Computed values

Na2MgTiTe4 (P2/m, No. 10) by r²SCAN -> minimum optical phonon frequency ω_min at the Γ point (imaginary modes negative) -112.5 cm-1
RhCuAl2 (P4/mmm, No. 123) by r²SCAN -> density of states within about 0.2 eV of the Fermi energy 0.341 states/eV per atom, average Fermi velocity 7.391 10⁵ m/s, modulus of rigidity (Hill average) 67.38 GPa, E_Hill 179.1 GPa, intraband plasma frequency ωp (isotropic average) 6.537 eV, basal-plane Drude plasma energy ħω_p 7.059 eV
AgLaPtAu (R3m) by HSE06 -> computed band gap 0.00 eV
cadmium germanium nitride (I-4m2, No. 119) by RPA@r2SCAN -> formation enthalpy 0.84 eV per atom
La3Y3Hg3Mg2Al (Imm2, No. 44) by GGA-PBEsol -> compression modulus 54 GPa
Ge2Ga2Se5 (R3m, No. 160) by r2SCAN+rVV10 (remark: without LO-TO splitting) -> maximum zone-center phonon frequency (no LO-TO splitting) 262 cm-1
chalcopyrite magnesium germanium phosphide, (100) biaxial strain, ε = -1% by r²SCAN -> strain energy 1.469 meV/atom, mean in-plane stress (negative in compression) -1.078 GPa
SrMgPd6 (P4/mmm, No. 123) by PET-MAD-S 1.6 (machine-learned potential) -> modulus of rigidity (Hill average) 29.28 GPa, E_Hill 80.21 GPa, elastic constant C11 127.7 GPa, elastic constant C12 88.29 GPa, elastic constant C13 93.36 GPa, elastic constant C33 119.8 GPa
ZrCo2In (Immm, No. 71) by r²SCAN -> mass per unit volume 8.795 g/cm³, mean nearest-neighbour distance 2.708 Å, mean nearest-neighbour (NN) distance of indium for a coordination number of 8 2.708 Å
Ti3CN2 (Immm, No. 71) by HSE12s -> computed band gap 0.00 eV
Mo2Ru3Ir2Rh (Amm2, No. 38) by r²SCAN -> density of states within about 0.2 eV of the Fermi energy 0.495 states/eV per atom
ScZrCu2Ga2 (P-6m2, No. 187) by PET-MAD-S 1.6 (machine-learned potential) -> formation enthalpy -0.54 eV per atom
CsK3AuCl3 (Pm-3m, No. 221), (111) biaxial strain, ε = -1.5% by LDA -> computed Eg (direct) 3.940 eV
nickel digermanide (Pnnm, No. 58) by GGA-PBEsol (remark: without LO-TO splitting) -> maximum zone-center phonon frequency (no LO-TO splitting) 278 cm-1
ordered Zr0.25Ti0.75S2 (R-3m, No. 166), under 1.5 GPa by HSE06 -> computed Eg (direct) 0.324 eV
ordered W0.4Mo0.6 (I4/mmm, No. 139) by EAM (force field) -> average volume per atom 15.8 Å³/atom
NbPtCu4 (F-43m, No. 216) by LDA -> average volume per atom 12.4 Å³/atom
YAu (P63/mmc) by HSE06 -> formation enthalpy -0.74 eV per atom
titanium monofluoride (R-3m, No. 166), (0001) biaxial strain, ε = +1% by r2SCAN+D3(BJ) -> average volume per atom 13.0 Å³/atom
CuC2N3 (Cmcm), +2% biaxial strain in the (010) plane, other dimensions held by rVV10 (remark: doubtful: it relaxed to a cell whose proportions differ from the given one's by over 8%) -> strain energy 2.007 meV/atom, mean in-plane stress (negative in compression) 1.462 GPa
Sc2In2AlN5 (R-3m, No. 166) by LMBJ -> directionally averaged hole effective mass (harmonic mean) 0.749 mₑ
SrLuO4 (Cm) by r²SCAN (remark: doubtful: a missing or small moment may come from starting with too little spin, or none) -> minimum optical phonon frequency ω_min at the Γ point (imaginary modes negative) 97.58 cm-1
hafnium oxide (Pca21, No. 29) by PET-OMAD-S (machine-learned potential) -> average volume per atom 10.9 Å³/atom [measured: HfO2 (P21/c): volume 11.53 Å³/atom (diffraction)]
pyrite FeS2 (Pa-3), at 5 GPa by r²SCAN -> unit-cell edge length a 5.349 Å, mass per unit volume 5.205 g/cm³, mean nearest-neighbour distance 2.172 Å, shortest S nearest-neighbour distance 2.141 Å, largest S–ligand distance in the first coordination shell 2.235 Å, relative volume variation -2.941 % [measured: FeS2 (pyrite, Pa-3) at ambient pressure: a = 5.417 Å, density 5.018 g/cm³ (natural mineral, specific gravity)]